In4TeSe2S in P3m1 by PBE+D3 → formation energy -0.48 eV per atom
GaInP₂ in #39 by PBEsol → formation energy -0.29 eV per atom
Cd₃Se₂Te in #164 by PBEsol → formation energy -0.39 eV per atom
In₆O₁₂W in #148 by SCAN → formation energy -1.95 eV per atom
Au₅Rb in #191 by r2SCAN → formation energy -0.22 eV per atom
CIn in #225 by optB88-vdW → formation energy 1.40 eV per atom
La₅Pb₃ in #193 by PET-OMAD-S (machine-learned potential) (remark: doubtful: it relaxed to a cell whose proportions differ from the given one's by over 8%) → formation energy -0.53 eV per atom [measured: formation enthalpy = -575.7 kJ/mol, or -0.7458 eV/atom (direct isoperibol calorimetry)]
HfSi₂Ti in #65 by PBEsol → formation energy -0.55 eV per atom
W2MoN3 in P-6m2 by SevenNet-l3i5 (machine-learned potential) → formation energy -0.19 eV per atom
VFe5Co4 in P4/mmm by revPBE (remark: doubtful: it includes the strain energy of another functional's geometry) → formation energy -0.04 eV per atom
Y2O3 in P6/mmm, started as P321 by MACE-MPA-0+D3(BJ) (machine-learned potential) → formation energy -3.53 eV per atom [measured: Y2O3 (cubic, Ia-3): formation enthalpy = -1905 kJ/mol (thermochemical tables)]
CHf₄N₂ in #139 by LAK (remark: doubtful: it includes the strain energy of another functional's geometry) → formation energy -1.36 eV per atom
AuCoCuSn in #156 by vdW-DF-C09 → formation energy 0.27 eV per atom
LaO₆Pb₂Ta in #38 by vdW-DF (remark: doubtful: it includes the strain energy of another functional's geometry) → formation energy -2.49 eV per atom
B₅CGd in #99 by PBE → formation energy -0.25 eV per atom
CaPbTi2O6 in Pmm2 by MACE-MPA-0 (machine-learned potential) → formation energy -2.88 eV per atom
InN₂Sc in #156 by PBE → formation energy -0.78 eV per atom
L12 AgPt₃ by PBE → formation energy 0.03 eV per atom
CoOsSi₄ in #64 by PBE → formation energy -0.35 eV per atom
Sc4YN5 in R-3m by r2SCAN (remark: doubtful: it includes the strain energy of another functional's geometry) → formation energy -2.14 eV per atom
CdMgSe₄Zn₂ in #156 by LDA → formation energy -0.71 eV per atom
GaAl2N3 in Cm, Cm order with 50% unlike pairs by PET-OMat-S (machine-learned potential) → formation energy -1.15 eV per atom
BiFe₂O₆Ru in #146 by r2SCAN (remark: doubtful: it includes the strain energy of another functional's geometry) → formation energy -1.33 eV per atom
HfSnO4 in P-4m2 by MACE-MPA-0+D3(BJ) (machine-learned potential) → formation energy -2.76 eV per atom